Computed values

rhombohedral CaTiO$_{3}$ (space group R-3) / SOGGA / energy of formation -3.2 eV/atom; vs measured: CaTiO3 (perovskite, Pnma): formation enthalpy -397 kcal/mol (298 K)
rhombohedral TlPF$_{6}$ (space group R-3m), -0.8% biaxial strain parallel to (0001) / DFT-PBEsol / lowest optical phonon at the zone centre (negative if imaginary) -27.14 cm⁻¹ / mean electronic relative permittivity 2.288 / long-wavelength refractive index (mean over directions) 1.513 / birefringence (extraordinary less ordinary index) 0.033
tetragonal CdAg$_{6}$Al (space group P4/mmm) / DFT-r2SCAN / energy of formation 0.0 eV/atom
In2IBr (space group P-1) / PET-OMat-S+D3(BJ) (machine-learned potential) / shear modulus (Hill average) 5.03 GPa / Young's modulus (Hill average) 13.45 GPa / Poisson's ratio (Hill average) 0.339
hexagonal TiSiC$_{2}$ (space group P6$_{3}$mc), -3% biaxial strain parallel to (10-10) / DFT (LDA) / calculated band gap 0.9 eV
Ti6PdPt (space group Pm-3) / DFT-PBEsol / energy of formation -0.5 eV/atom
MgCrF6 (space group R-3) / DFT-PBEsol / lattice constant c 13.18 Å / density 3.120 g/cm³ / mean distance to the nearest neighbour 1.842 Å; vs measured: c = 13.143 Å
tetragonal Cs$_{2}$K$_{2}$Mg$_{4}$SbAs$_{3}$ (space group I4mm), +0.75% biaxial strain parallel to (001) / mBEEF / volume 31 Å³/atom
orthorhombic SrNi$_{2}$Zn$_{2}$ (space group Fmmm) / HSEsol / density of states within about 0.4 eV of the Fermi level 0.319 states/eV per atom / highest zone-centre vibration of the computed cell 215.0 cm⁻¹
rhombohedral MnS$_{2}$ (space group R-3m), +2.4% biaxial strain parallel to (0001) / DFT-HSE06 / net moment 1.0 μB/atom
ZrTaNb (space group I4mm) / DFT-r2SCAN / resistivity from phonons at 300 K (in the basal plane) 39.15 μΩ cm / resistivity from phonons at 300 K (along c) 68.79 μΩ cm / electron-phonon coupling constant λ 1.301 / electrons' mean free path at 300 K 1.892 nm
Ta2WMo (space group Fm-3m) / optB86b-vdW / density of states within about 0.2 eV of the Fermi level 0.694 states/eV per atom / mean Fermi velocity 6.987 10⁵ m/s